Calculated properties

Calculations on a Cu_W center in h-tungsten trioxide in P6/mmm (with 11.1% copper) with r2SCAN meta-GGA yield a theoretical width of the largest electronic gap close to EF of 0.392 eV and a theoretical E_LUMO − E_HOMO of 0.000 eV. Measurements on WO3 (hexagonal, P6/mmm) find a band gap of 2.74 eV (nanostructure, UV-vis diffuse reflectance).

With rev-vdW-DF2, we obtain for rhombohedral BaSrSbCl in R3m a theoretical band-gap energy of 0.93 eV.

Calculations on monoclinic LiVTiSe4 in Cm with MACE-MPA-0 (machine-learned potential) yield a formation energy from the elements of -1.03 eV atom⁻¹.

Calculations on wurtzite-derived beryllium silicon nitride with HSE06 hybrid DFT yield a formation energy from the elements of -1.36 eV atom⁻¹.

Calculations on an Al_Ga center (12-fold site) in tetragonal AgGa6 in P4/mmm (sublattice concentration 1/24) with r2SCAN meta-GGA yield a ΔE_sub of -0.14 eV.

With HSE06 hybrid DFT, we obtain for orthorhombic Co2NiCuAl4 in Pmm2 a mean density of states in a window of roughly ±0.4 eV centred on EF of 0.207 states/eV per atom.

Calculations on tetragonal Sc4CSe2S in I-4m2 with BLYP yield a theoretical band-gap energy of 0.00 eV.

With r2SCAN meta-GGA, we obtain for a Sb_In center in spinel cadmium indate (sublattice concentration 1/8) a theoretical width of the largest electronic gap close to EF of 0.942 eV and a theoretical E_LUMO − E_HOMO of 0.231 eV.

With DFT (PBEsol), we obtain for an Al_Ge center (site 1 of 2) in trigonal ordered Ge1.5Si1.5N4 in P3 (sublattice concentration 1/6) a ΔE_sub of -0.75 eV.

With HSE06 hybrid DFT, we obtain for tetragonal TiCo2Ni3Al4 in P4mm a mean density of states in a window of roughly ±0.4 eV centred on EF of 0.405 states/eV per atom.

With DD-r2SCANH, we obtain for a Sb_As center in monoclinic Ga2AlPAs2 in Cm (sublattice concentration 1/10) a theoretical width of the largest electronic gap close to EF of 2.043 eV and a theoretical E_LUMO − E_HOMO of 2.043 eV.

Calculations on a V_As^× center in monoclinic ordered AlP0.6As0.4 in C2 (30-site supercell) with DFT (PBEsol) yield a total spin magnetic moment of the cell of 1 μB and a largest local spin magnetic moment μ_spin of 0.065 μB.

Calculations on a hexagonal SrAuP(11-20) slab in P-6m2 (6.4 Å slab) with DFT (PBEsol) yield a mean density of states in a window of roughly ±0.2 eV centred on EF of 0.157 states/eV per atom.

With DFT (PBEsol), we obtain for a N_O center (5-fold site) in orthorhombic strontium titanate in Imma (with 16.7% nitrogen) a total spin magnetic moment of the cell of 0.993 μB and a largest local spin magnetic moment μ_spin of 0.583 μB.

Calculations on an orthorhombic GaAlBAs3(100) slab in Imm2 (3.8 Å slab) with HISS yield a theoretical band-gap energy of 2.22 eV.

With DFT-LDA, we obtain for a Hg_Cd^× center (site 2 of 2) in monoclinic Cd2HgZn3S6 in Pm (supercell size: 24 atoms, reference: pure elements) (remark: doubtful: it includes the strain energy of another functional's geometry) a defect formation energy of 0.59 eV.